As measured, YAu2 (I4/mmm) has a formation enthalpy of -253.8 kJ/mol (high-temperature direct synthesis calorimetry). Within B3LYP, YAu2 (I4/mmm) is found to have a formation energy from the elements of -1.00 eV/atom.
In the lab, NaBr (Fm-3m) shows a formation enthalpy of -361 kJ/mol (cubic, 298 K). B1 NaBr was studied in r2SCAN+D3, where its formation energy from the elements equals -1.83 eV/atom.
Within revPBE, K4Si23 clathrate is found to have a formation energy from the elements of 0.00 eV/atom.
NbSe3 (niobium selenide) (P21/m, #11) was studied in optB88-vdW, where its formation energy from the elements equals -0.70 eV/atom.
Within PBE0, double perovskite WMgBa2O6 is found to have a formation energy from the elements of -2.81 eV/atom.
Experiment gives IrO2 (P42/mnm) a formation enthalpy of -58 kcal/mol (298 K). rutile-type IrO2 was studied in HSE, where its formation energy from the elements equals -0.79 eV/atom.
Measurements on RuS2 (Pa-3) find a formation enthalpy of -49.2 kcal/mol (298 K). Within GGA-PBEsol, pyrite-type RuS2 is found to have a formation energy from the elements of -0.71 eV/atom.
Measurements on PrAs (Fm-3m) find a formation enthalpy of -73.4 kcal/mol (NaCl structure). Within HSE06+D3, rock-salt PrAs is found to have a formation energy from the elements of -1.78 eV/atom.